Calculated properties

Calculations on tetragonal PdGeRuO6 (P4_2nm, no. 102) with DFT (r2SCAN) yield a ⟨q_Bader⟩(Pd) of 1.56 e, a ⟨q_Bader⟩(Ge) of 2.55 e, a ⟨q_Bader⟩(Ru) of 1.98 e and a ⟨q_Bader⟩(O) of -1.02 e.
Calculations on orthorhombic Pt6Ni5Co (Cmmm, no. 65) with DFT (r2SCAN) yield a cobalt 3d density of states at the Fermi energy per eV per cobalt atom of 1.38, a nickel 3d density of states at the Fermi energy per eV per nickel atom of 1.13 and a platinum 5d density of states at the Fermi energy per eV per platinum atom of 0.44.
With r2SCAN+U+rVV10, we obtain for monoclinic Mg5CuCl12 (C2/m, no. 12) a hull distance of 13 meV atom⁻¹ and a volumetric mass density of 2.58 g/cm^3.
Calculations on monoclinic RbCO3 (C2/c, no. 15) with DFT (r2SCAN) yield an E_form of -1.54 eV/atom.
Calculations on triclinic Sc3CI5 (P-1, no. 2) with r2SCAN+rVV10 yield an E_form of -1.31 eV/atom.
Calculations on tetragonal ordered InSb0.5As0.5 (I-42d, no. 122) with r2SCAN+rVV10 yield a hull distance of 9 meV atom⁻¹, a cohesive energy per atom of 3.06 eV/atom, a volumetric mass density of 5.66 g/cm^3 and a formation energy per atom including spin-orbit coupling of -0.273 eV/atom.
Calculations on Ta6NbPd (Cmmm) with DFT (r2SCAN) yield a C44 of 57.9 GPa, a C55 of 56.2 GPa and a C66 of 48.4 GPa.
With r2SCAN+rVV10, we obtain for monoclinic AlIn2AsSe3 (Cm, no. 8) a C46 of 5.7 GPa.
With DFT (r2SCAN), we obtain for orthorhombic SnIr4Mg3 (Pmmm, no. 47) a ⟨q_Bader⟩(Mg) of 1.63 e, a ⟨q_Bader⟩(Ir) of -1.46 e and a ⟨q_Bader⟩(Sn) of 0.97 e.
Calculations on Ag2Au6Sn (C2/m) with DFT (r2SCAN) yield an interband imaginary permittivity ε″ at 0.5 eV of 92, an interband imaginary permittivity ε″ at 0.75 eV of 60, an interband imaginary permittivity ε″ at 1 eV of 39, an interband imaginary permittivity ε″ at 1.25 eV of 20, an interband imaginary permittivity ε″ at 1.5 eV of 15 and an interband imaginary permittivity ε″ at 2 eV of 10.
With DFT (r2SCAN), we obtain for tetragonal AlZn2Au2MgSc2 (P-4m2, no. 115) a wavelength at the reflectance minimum of 460 nm and a R_min at the reflectivity dip of 43 %.
Calculations on monoclinic InCsI4 (P2_1/c, no. 14) with r2SCAN+rVV10 yield a volume of 45.8 Å³ per atom. In experiments on it, the volume is 47.41 Å³/atom (diffraction).
With r2SCAN shifted to the HSE06 gap, we obtain for triclinic Ga2MnSe3S (P1, no. 1) a refractive index n for 589 nm light polarised at 13° to the c axis of 2.60, an index of refraction at 22° to the a-axis for a wavelength of 589 nm of 2.63 and a real part of the refractive index at 589 nm with the electric field 40° off the b axis of 2.64.
Calculations on tetragonal Pt4BaSi4 (I4/m, no. 87) with DFT (r2SCAN) yield an unscreened Drude ħω_p of 2.54 eV, a minimum principal-axis bare plasma energy ħω_p,min of 2.47 eV, a lowest volume plasmon energy Ep of 13.86 eV, a total solar absorptance of an opaque surface of 57 %, a T_vis of a 10 nm film of 30 % and a width of the hyperbolic frequency range of 0.00 eV.
Calculations on orthorhombic Bi2Zr6Te (Amm2, no. 38) with DFT (r2SCAN) yield a plasma frequency ωp of 2.26 eV, a root mean square (RMS) electron velocity on the Fermi surface of 2.51 ×10⁵ m/s, a ρ0 × λ of 26.3 ×10⁻¹⁶ Ω m², a plasma frequency along the direction where it is lowest of 2.18 eV, a maximum Drude plasma frequency of 2.39 eV and a resistivity scaling figure of merit ρλ for the best axis of 24.9 ×10⁻¹⁶ Ω m².
With DFT (r2SCAN), we obtain for Cd2Os2O7 (Fd-3m) a 4d orbital population per Cd atom (occupied states) of 9.9, a normalized first moment of the occupied Cd 4d projected density of states about the VBM of -7.53 eV, a 5d orbital population per Os atom (occupied states) of 5.3, a normalized first moment of the occupied Os 5d projected density of states about the VBM of -4.65 eV, a 2p orbital population per O atom (occupied states) of 5.0 and a normalized first moment of the occupied O 2p projected density of states about the VBM of -4.35 eV.